First-principles data

At the r2SCAN level, BaMgS2O8 (P-3m1, No. 164) shows a calculated band gap of 6.5 eV. At the r²SCAN+U level, hollandite TiO2 shows a volume of 13 Å³ per atom. In the lab, TiO2 (P42/mnm) shows a volume of 10.40 Å³/atom (diffraction).